With r2SCAN+rVV10 shifted to the HSE06 gap, we obtain for Tl3SeBr in C2/m a 589 nm refractive index along an indicatrix axis inclined at 27° to a of 3.43, a n(589 nm) at 13° from c of 3.55 and a RI at 589 nm (along b) of 3.69.
Calculations on K4Pd(PO4)2 in C2/m with r2SCAN shifted to the HSE06 gap yield a RI at 589 nm (along b) of 1.56, a 589 nm refractive index along an indicatrix axis inclined at 41° to a of 1.57 and a n(589 nm) at 48° from c of 1.76.
With r2SCAN shifted to the HSE06 gap, we obtain for the hafnium iridium bismuth antimonide Hf2Ir2BiSb in Pm a RI at 589 nm (along b) of 4.31, a refractive index at 589 nm for light polarized almost perpendicular to the bc plane of 4.37 and a n(589 nm) at 7° from c of 4.39.
With r2SCAN+U+rVV10 shifted to the HSE06 gap, we obtain for FeAuBr3Cl in P1 a n(589 nm) at 31° from c of 2.22, a refractive index for 589 nm light polarised at an angle of 30° to the b-axis of 2.47 and a 589 nm refractive index along an indicatrix axis inclined at 53° to a of 2.91.
Calculations on Rb2CeBr8 in C2/m with r2SCAN+rVV10 shifted to the HSE06 gap yield a n(589 nm) at 56° from c of 1.83, a RI at 589 nm (along b) of 1.83 and a 589 nm refractive index along an indicatrix axis inclined at 25° to a of 2.36.
Calculations on C6H12ClNO2 in P21 with r2SCAN+rVV10 shifted to the HSE06 gap yield a RI at 589 nm (along b) of 1.58, a 589 nm refractive index along an indicatrix axis inclined at 25° to a of 1.62 and a n(589 nm) at 33° from c of 1.64.
With r2SCAN+rVV10 shifted to the HSE06 gap, we obtain for CuHgSCl in Pmma a refractive index along the a axis at 589 nm of 2.86, a RI at 589 nm (along b) of 2.40 and a n (E ∥ c, λ = 589 nm) of 2.55.
Calculations on Ag2UO2(SeO3)2 in P21/c with r2SCAN shifted to the HSE06 gap yield a n(589 nm) at 20° from c of 1.99, a RI at 589 nm (along b) of 2.00 and a 589 nm refractive index along an indicatrix axis inclined at 30° to a of 2.03.
With r2SCAN shifted to the HSE06 gap with spin–orbit coupling, we obtain for CaYbI4 in P2/m a RI (λ = 589 nm, ⊥ ab plane) of 1.92, a refractive index along the a axis at 589 nm of 2.06 and a RI at 589 nm (along b) of 2.06.
Calculations on Cu2CdSnTe3S in Cm with r2SCAN+rVV10 shifted to the HSE06 gap yield a n(589 nm) at 12° from c of 2.96, a 589 nm refractive index along an indicatrix axis inclined at 47° to a of 3.14 and a RI at 589 nm (along b) of 3.11.
With r2SCAN+rVV10 shifted to the HSE06 gap, we obtain for the cesium lanthanum bismuth sulfide Cs4La3BiS8 in R-3m a RI at 589 nm (polarization ⊥ c) of 2.43 and a n (E ∥ c, λ = 589 nm) of 2.29.
With r2SCAN shifted to the HSE06 gap, we obtain for BaPb(CO3)2 in C2/c a n(589 nm) at 26° from c of 1.68, a 589 nm refractive index along an indicatrix axis inclined at 49° to a of 1.85 and a RI at 589 nm (along b) of 1.86.
With r2SCAN shifted to the HSE06 gap, we obtain for TlPu(SO4)2 in C2/m a refractive index along the a axis at 589 nm of 1.65, a RI at 589 nm (along b) of 1.67 and a RI (λ = 589 nm, ⊥ ab plane) of 1.69.
With r2SCAN shifted to the HSE06 gap, we obtain for the calcium magnesium sulfide CaMgS2 in P4/mmm a RI at 589 nm (polarization ⊥ c) of 2.33 and a n (E ∥ c, λ = 589 nm) of 2.32.
With r2SCAN shifted to the HSE06 gap with spin–orbit coupling, we obtain for the strontium lead vanadium oxide Sr2PbV2O8 in R3m a RI at 589 nm (polarization ⊥ c) of 2.17 and a n (E ∥ c, λ = 589 nm) of 2.20.
Calculations on the thallium thulium bismuth selenide Tl3Tm2BiSe6 in C2/m with r2SCAN+rVV10 shifted to the HSE06 gap yield a RI at 589 nm (along b) of 3.58, a refractive index at 589 nm for light polarized almost perpendicular to the bc plane of 3.63 and a n(589 nm) at 10° from c of 3.78.
With r2SCAN+U shifted to the HSE06 gap, we obtain for V6O11F in P1 a refractive index for 589 nm light polarised at an angle of 48° to the b-axis of 2.72, a n(589 nm) at 44° from c of 3.00 and a refractive index for 589 nm light polarised at an angle of 43° to the b-axis of 3.26.
Calculations on H2S·2HF in P1 with r2SCAN+rVV10 shifted to the HSE06 gap yield a refractive index for 589 nm light polarised at an angle of 30° to the b-axis of 1.44, a 589 nm refractive index along an indicatrix axis inclined at 52° to a of 1.47 and a n(589 nm) at 38° from c of 1.51.
With r2SCAN shifted to the HSE06 gap, we obtain for Fr2(NH3)H2 in Cm a n(589 nm) at 13° from c of 1.73, a RI at 589 nm (along b) of 1.74 and a 589 nm refractive index along an indicatrix axis inclined at 20° to a of 1.76.
With r2SCAN shifted to the HSE06 gap with spin–orbit coupling, we obtain for BiMgSe2I in C2/m a n(589 nm) at 38° from c of 3.25, a 589 nm refractive index along an indicatrix axis inclined at 40° to a of 3.65 and a RI at 589 nm (along b) of 3.87.
With r2SCAN+rVV10 shifted to the HSE06 gap, we obtain for Sc2I2Br in C2/m a 589 nm refractive index along an indicatrix axis inclined at 34° to a of 1.79, a n(589 nm) at 53° from c of 2.00 and a RI at 589 nm (along b) of 2.33.
With r2SCAN shifted to the HSE06 gap, we obtain for CaCu2O3 in Pmmn a refractive index along the a axis at 589 nm of 3.34, a RI at 589 nm (along b) of 2.19 and a n (E ∥ c, λ = 589 nm) of 1.90.
Calculations on the nickel indium titanium oxide NiIn2TiO6 in R3 with r2SCAN+U shifted to the HSE06 gap yield a RI at 589 nm (polarization ⊥ c) of 2.23 and a n (E ∥ c, λ = 589 nm) of 2.16.
Calculations on CsCaAsO4 in P21/m with r2SCAN shifted to the HSE06 gap yield a RI at 589 nm (along b) of 1.66, a n(589 nm) at 34° from c of 1.67 and a 589 nm refractive index along an indicatrix axis inclined at 17° to a of 1.69.
With r2SCAN shifted to the HSE06 gap, we obtain for FeS2 in C2/m a RI at 589 nm (along b) of 3.68, a 589 nm refractive index along an indicatrix axis inclined at 39° to a of 3.93 and a n(589 nm) at 47° from c of 3.98. Experiment gives FeS2 (Pa-3) a refractive index of 3.07.
With r2SCAN+rVV10 shifted to the HSE06 gap, we obtain for BaAg2OsCl8 in P-1 a refractive index for 589 nm light polarised at an angle of 7° to the b-axis of 2.29, a refractive index at 589 nm for light polarized almost perpendicular to the bc plane of 2.13 and a RI (λ = 589 nm, ⊥ ab plane) of 2.30.
Calculations on BN in P-6m2 with r2SCAN+rVV10 shifted to the HSE06 gap yield a RI at 589 nm (polarization ⊥ c) of 2.10 and a n (E ∥ c, λ = 589 nm) of 1.70. When BN (P63/mmc) is measured, the refractive index is 1.5364 (single crystal, at 589 nm, along c, imaging spectroscopic ellipsometry). When BN (hexagonal, P63/mmc) is measured, the refractive index is 2.2 (in the basal plane, about 540-590 nm where possible).
Calculations on LiFe(PO4)(OH) in P-1 with r2SCAN+U shifted to the HSE06 gap yield a 589 nm refractive index along an indicatrix axis inclined at 45° to a of 1.79, a n(589 nm) at 28° from c of 1.81 and a refractive index n for 589 nm light polarised in a different direction, also at 45° to [100] of 1.86.
With r2SCAN+rVV10 shifted to the HSE06 gap, we obtain for C14H10ClN3S2 in P21 a RI at 589 nm (along b) of 1.83, a 589 nm refractive index along an indicatrix axis inclined at 25° to a of 1.93 and a n(589 nm) at 31° from c of 2.04.
With r2SCAN shifted to the HSE06 gap, we obtain for the calcium aluminum phosphide Ca3Al2P4 in Pnnm a refractive index along the a axis at 589 nm of 3.02, a RI at 589 nm (along b) of 3.06 and a n (E ∥ c, λ = 589 nm) of 3.16.
With r2SCAN shifted to the HSE06 gap, we obtain for the zinc manganese sulfide Zn4MnS5 in Cm a 589 nm refractive index along an indicatrix axis inclined at 20° to a of 2.36, a n(589 nm) at 26° from c of 2.37 and a refractive index for 589 nm light polarised at an angle of 32° to the b-axis of 2.38.
With r2SCAN+rVV10 shifted to the HSE06 gap, we obtain for AuAsO4 in Cc a RI at 589 nm (along b) of 1.86, a n(589 nm) at 33° from c of 2.01 and a 589 nm refractive index along an indicatrix axis inclined at 15° to a of 2.36.